According to DFT-PBE, trigonal Sc2InN3 (space group P-3m1) (+2% (0001) biaxial strain) has an E_strain of 11.91 meV/atom and an average of the two in-plane principal stresses (tension taken as positive) of 8.120 GPa.

At the PET-MAD-S 1.6 (machine-learned potential) level, tetragonal ZrVCN (space group P4/mmm) shows a lowest zone-centre optic mode frequency (negative when imaginary) of -53.46 cm⁻¹.

At the DFT (LDA) level, trigonal AsAl3B2N6 (space group P3m1) (at 3 GPa) (remark: doubtful) shows a density of states within about 0.4 eV of the Fermi energy of 0.222 states/eV per atom.

At the PBE+rVV10L level, orthorhombic ordered W0.75Mo0.25Ge0.25Si1.75 (space group Imm2) (+2.4% (001) biaxial strain) shows a density of states within about 0.4 eV of the Fermi energy of 0.137 states/eV per atom.

According to DFT (LDA), Ga2Te3 (space group Cc) has a mass density of 5.838 g/cc, an average nearest-neighbour interatomic distance of 2.582 Å, a lattice constant a of 12.34 Å, a cell parameter along the b axis of 7.110 Å, a cell length c of 7.851 Å and a β (conventional cell) of 120.4 deg. Experimentally, Ga2Te3 (zinc blende, F-43m) has a density of 5.57 g/cm³.

According to DFT-PBEsol, rhombohedral AgNiAsBr (space group R3m) (at 3 GPa) has a density of states within about 0.2 eV of the Fermi energy of 0.623 states/eV per atom and an average Fermi velocity of 3.436 10⁵ m/s.

At the RPBE level, cubic hafnium(IV) oxide shows a theoretical Eg^dir of 3.886 eV. As measured, HfO2 (phase not stated) has a smallest direct gap of 5.9 eV.

At the DFT-r2SCAN level, hexagonal ferrous telluride (space group P6_3/mmc) shows an enthalpy of formation of 0.09 eV per atom.

At the DFT-PBEsol level, anti-Ruddlesden-Popper Ca4Sb2O (space group I4/mmm) (+0.8% (001) biaxial strain) (remark: doubtful) shows an ε∞ (isotropic average) of 9.886 and a long-wavelength refractive index n∞ averaged over polarisation directions of 3.144.

According to DFT-PBE, trigonal PdCo (space group P-3m1) (-1% (0001) biaxial strain) (remark: not the ground state) has a largest single-site spin moment (m_max) of 1.857 Bohr magnetons, an E_strain of 2.960 meV/atom and an average of the two in-plane principal stresses (tension taken as positive) of -3.441 GPa. As measured, unstrained PdCo (alloy, Fm-3m) has an ordered moment of 2 μB (for Co, neutron diffuse scattering).

At the AM05 level, wurtzite Si0.5Ge0.5 shows an enthalpy of formation of 0.03 eV per atom.

At the DFT-PBE level, trigonal ordered Cd0.5Mg0.5Se (space group P3m1) shows an atomic volume of 28.4 A^3/atom.